Calculated properties

crystal  symmetry  theory  B$_0$ [GPa]  expt.
RbSc2HTe2  P4/mmm  r2SCAN+rVV10  34  -
Al$_3$Ni$_5$Si$_2$  R$\bar{3}$m  PBE  175  -
VNbB$_4$  Immm  r2SCAN  274  -
NiV$_2$B$_2$H  P4/mbm  r2SCAN  274  -
Au$_4$Dy$_3$Pr$_2$  P6$_3$/mcm  r2SCAN  64  -
FeNb$_2$B$_2$H  P4/mbm  r2SCAN  250  -
orthorhombic perovskite GaYO$_3$  -  r2SCAN  200  -
Zn$_6$Ru  Fm$\bar{3}$m  r2SCAN  121  -
Al$_3$GaLa  I4mm  r2SCAN  76  -
FeB-type thorium monosilicide  -  r2SCAN  99  -
VTiS$_2$  P$\bar{3}$m1  PBE  118  -
Ga$_8$NiHf$_2$  P4/mmm  r2SCAN  112  -
orthorhombic OsB2  Pmmn  r2SCAN  324  bulk modulus = 343 GPa (equation of state)
InPt$_4$Tm  F$\bar{4}$3m  PBE  166  -
SnAuTa$_6$  Pm$\bar{3}$  PBE  190  -
Ca$_2$Pb (dicalcium plumbide)  Pnma  r2SCAN+rVV10  31  -
Rh$_3$Pa$_3$Th$_4$  P6$_3$mc  r2SCAN  91  -
Ti$_4$La$_3$O$_{12}$  Amm2  PBE  171  -
AgMgGe  P4/nmm  PBE  64  -
ScGeF$_5$  Ama2  r2SCAN+rVV10  35  -
T2-MgAl2C2  P-3m1  PBE  133  -
Lu2YAl3  P-3m1  r2SCAN  70  -
Ni$_2$TaZrSi$_2$  P$\bar{6}$2m  r2SCAN  196  -
YLi$_2$RbF$_6$  Pmc2$_1$  r2SCAN  15  -